2H-Si0.5Ge0.5
functional: SevenNet-l3i5 (machine-learned potential)
volume per atom: 21.9 A^3/atom

AlFeLa2O6 [P4/mmm], pressure: 3 GPa
functional: TPSS
remark: doubtful
largest local spin magnetic moment μ_spin: 2.073 μB

ordered Sn0.5Ge0.5Se2 [P-42_1m]
functional: MACE-MPA-0+D3(BJ) (machine-learned potential)
wavenumber of the lowest-lying optical phonon at the Brillouin zone centre (negative if imaginary): -60.12 cm-1

WMo2C3 [P-6m2], at 9 GPa
functional: PBEsol
volume per atom: 10.0 A^3/atom

AlGa2InO6 [R3], [0001] axis strained uniaxially by +1.5%
functional: HSE06@PBE
computed smallest direct gap: 4.349 eV

B2 RuAl [Pm-3m]
functional: PBE
ν (Hill average): 0.274
polycrystalline longitudinal sound velocity: 6.643 km s⁻¹
transverse elastic wave velocity in the polycrystal: 3.706 km s⁻¹
Debye temperature (elastic): 514.7 K
observed: Poisson's ratio 0.28 (polycrystal, experimental column of Table 8)

HgSiN2 [P3m1], pressure: 7.5 GPa
functional: PET-MAD-S 1.6 (machine-learned potential)
volume per atom: 11.8 A^3/atom

CuMgO2 [Amm2], constrained to the MgSnO2 lattice
functional: LDA
mean density of states in a window of roughly ±0.2 eV centred on EF: 0.745 states/eV per atom
avg. Fermi velocity vF: 2.149 10⁵ m/s
largest local spin magnetic moment μ_spin: 0.001 μB

MoW2TaTe8 [Pmm2]
functional: optB88-vdW
mean density of states in a window of roughly ±0.4 eV centred on EF: 0.412 states/eV per atom

MnPtAgF6 [Cc]
functional: r²SCAN
largest local spin magnetic moment μ_spin: 4.490 μB

ordered CdSe0.5S0.5 [P-4m2], [100] axis strained uniaxially by +2%
functional: PBEsol
c-axis lattice parameter: 5.868 angstrom
mass density: 5.242 g cm⁻³
nearest-neighbor distance averaged over all atoms: 2.564 angstrom
shortest Cd–neighbor distance in the first coordination shell: 2.541 angstrom
distance from cadmium to the furthest atom in its first coordination sphere: 2.630 angstrom
average lateral strain: -0.734 %

sphalerite-type CdSe
functional: PBEsol
bulk modulus B: 52 GPa
observed: CdSe (P63mc): bulk modulus 55 GPa